{"compound": "hafnium tantalum boride (HfTa2B6)", "space_group": "#191", "method": "r2SCAN", "average volume per atom [Å^3/atom]": 9}
{"compound": "iron nickel boride (Fe2NiB)", "space_group": "#82", "method": "r2SCAN", "average volume per atom [Å^3/atom]": 10}
{"compound": "Nb2Se2S", "space_group": "#11", "method": "r2SCAN", "average volume per atom [Å^3/atom]": 20}
{"compound": "barium nickel boride (BaNi12B6)", "space_group": "#166", "method": "r2SCAN", "average volume per atom [Å^3/atom]": 10, "lab value": "volume 10.65 Å³/atom (diffraction)"}